DFT results

HSE06 gives ZrZnAc2O6 in #12 a theoretical smallest valence-to-conduction band separation at the same k-point of 6.00 eV and a theoretical density of 8.46 g/cm³. r2SCAN gives OsCrLaKO6 in #216 a net magnetic moment μ of 0.00 μ_B/atom. r2SCAN+rVV10 gives Cu2SnBr6 in R-3 a formation energy of -0.57 eV per atom. HSE06 predicts that PbBaBr4 in #26 has a theoretical smallest valence-to-conduction band separation at the same k-point of 4.11 eV. r2SCAN gives Mn4CoNiGe4 in Pmn21 an average volume per atom of 14.3 Å^3/atom. r2SCAN predicts that Ir2Ni2MoW in #51 has an average volume per atom of 13.4 Å^3/atom. PBE gives Gd2EuO4 in #63 a largest site-resolved magnetic moment of 6.75 Bohr magnetons, a Js of 0.00 T, an abs((N_↑ − N_↓)/(N_↑ + N_↓)) at EF of 0.0 % and an energy change from FM to the most stable non-FM ordering of -19 meV per magnetic atom. When Gd2EuO4 (Pnma) is measured, the saturation moment per atom is 3 μB (powder, in a saturating field, DC magnetization down to 2 K). PBE predicts that Tl3BS3 in #11 has a theoretical density of 6.09 g/cm³, a formation energy ΔEcp relative to the most competing phases of -9 meV/atom and a cohesion energy of 3.49 eV per atom.